First-principles data

matlockite-type SrFBr (P4/nmm) was studied in DFT-PBEsol, where its average volume per atom equals 21 Å3/atom.
InTe (P63/mmc) was studied in DFT (LDA), where its theoretical lowest direct bandgap equals 0.196 eV. As measured, InTe (P63/mmc) has a band gap of 2.1 eV (film, 1 layer, scanning tunnelling spectroscopy).
Within DFT-PBEsol, In2GaAl3N6 (Cm) (uniaxial strain ε = +1.6% along [010]) is found to have a hole effective mass (harmonic mean over directions) of 0.484 m_0, a total energy per atom referenced to zero strain of 2.214 meV per atom and a tension-positive uniaxial stress of 3.708 GPa.
Within r2SCAN+D3(BJ), CuGaO2 (copper gallium oxide) (P4mm) is found to have a density of states N(E) averaged over approximately E_F ± 0.2 eV of 0.340 states/eV per atom and an average electron speed at the Fermi level of 5.383 10⁵ m/s.
In3Ga4As3Sb4 (R3m) was studied in DFT-PBE, where its cell parameter a equals 4.387 angstrom, its unit-cell edge length c equals 75.33 angstrom, its calculated density equals 5.297 g/cc and its mean nearest-neighbour distance equals 2.633 angstrom.
Within DFT-PBEsol, AlIn3P4 (P-43m) is found to have a softest optical mode frequency at q = 0 (negative if unstable) of 64.08 cm-1.
Within DFT-PBE, MgZnO2 (P3m1) (-2% isotropic strain within the (0001) plane) is found to have a relative change in the (0001) interplanar spacing of 1.931 %.
Within optB88-vdW, InSe (indium monoselenide) (P63/mmc) (input structure: wurtzite (B4)) is found to have a density of states N(E) averaged over approximately E_F ± 0.2 eV of 0.505 states/eV per atom and an average electron speed at the Fermi level of 6.020 10⁵ m/s.
Sn2NbTiO6 (I4mm) was studied in PET-MAD-S 1.6 (machine-learned potential), where its average volume per atom equals 13 Å3/atom.
Within DFT-PBEsol, Y2Cl3Br3 (Pm) (remark: doubtful) is found to have a hole effective mass (harmonic mean over directions) of 1.868 m_0.
hcp osmium was studied in rev-vdW-DF2 (remark: without LO-TO splitting), where its highest Γ-point phonon frequency equals 222 cm-1.
SnSi5 (P3m1) (+3.6% shear deformation between [0001] and [11-20]) was studied in PET-MAD-S 1.6 (machine-learned potential), where its total energy per atom referenced to zero strain equals 3.417 meV per atom and its shearing stress equals 1.403 GPa.
A 2D sheet of PdPtSe2S2 was studied in SCAN, where its electron affinity equals 4.0 eV.
PtCu3Al4 (P4/mmm) (+1.5% isotropic strain within the (001) plane) was studied in DFT-PBE, where its theoretical band-gap energy equals 0.0 eV.
Within DFT-PBEsol, KCuTiN2 (P-4m2) (+1% isotropic strain within the (001) plane) is found to have a CBM effective mass of 0.45 m_0.
tetragonal La2CoO4 (I4/mmm) (-1% isotropic strain within the (110) plane) was studied in DFT-PBE, where its relative change in the (110) interplanar spacing equals 1.093 %.